{"formula": "ScZrRh₂", "sg": "P4/mmm", "xc": "OFR2", "density of states N(E) averaged over approximately EF ± 0.2 eV [states/eV per atom]": 0.777}
{"formula": "LaRhGa₅", "sg": "P4/mmm", "xc": "PET-OMAD-S (machine-learned potential)", "wavenumber of the lowest-lying optical phonon at the Brillouin zone centre (negative if imaginary) [cm⁻¹]": 69.31}
{"formula": "YRhCuSi₂", "sg": "I-4m2", "xc": "PET-OMAD-S (machine-learned potential)", "volume [Å^3/atom]": 16}
{"formula": "alpha-Ti", "case": "+1% uniaxial strain along [11-20]", "expt.": "unstrained Ti (P63/mmc): volume 17.66 Å³/atom (diffraction)", "xc": "r²SCAN", "volume [Å^3/atom]": 17}
{"formula": "WMo2S5Te", "sg": "Cm", "xc": "r²SCAN", "remark": "doubtful: it includes the strain energy of another functional's geometry", "ΔHf [eV/atom]": -0.8}
{"formula": "Mg₂AuAg", "sg": "Fm-3m", "xc": "r²SCAN+SOC", "density of states N(E) averaged over approximately EF ± 0.2 eV [states/eV per atom]": 0.259, "mean Fermi speed [10⁵ m/s]": 12.77}
{"formula": "YMg₂SbO₆", "sg": "R3", "xc": "HISS", "calculated energy gap [eV]": 6.4}
{"formula": "LiScAlBiO₆", "sg": "R3", "case": "+3% uniaxial strain along [1-100]", "xc": "AM05", "energy relative to the unstrained structure [meV per atom]": 5.041, "longitudinal stress in uniaxial tension (+) or compression (−) [GPa]": 4.792}
{"formula": "Al2AsSb", "sg": "R3m", "xc": "PBEsol", "transverse acoustic velocity vT in polycrystalline form [km/s]": 2.867, "θD from the mean sound velocity [K]": 320.9}
{"formula": "BaS₂", "sg": "I4/mcm", "expt.": "BaS2 (C2/c): highest zone-centre phonon 474 cm⁻¹ (nanostructure, Raman)", "xc": "PBEsol", "remark": "without LO-TO splitting", "highest phonon wavenumber at q = 0 (without LO–TO splitting) [cm⁻¹]": 474}
{"formula": "Pt₄PdAu", "sg": "P2/m", "xc": "HSE06", "volume [Å^3/atom]": 15}
{"formula": "Mo2P3", "sg": "P-6m2", "xc": "r²SCAN", "unit cell dimension a [Å]": 3.311, "length of lattice vector c [Å]": 8.203, "theoretical density [g/cm³]": 6.073, "mean nearest-neighbour (NN) spacing [Å]": 2.323, "shortest center-to-vertex distance in the Mo coordination polyhedron [Å]": 2.403, "maximum first-shell Mo–neighbour separation r_max [Å]": 2.467}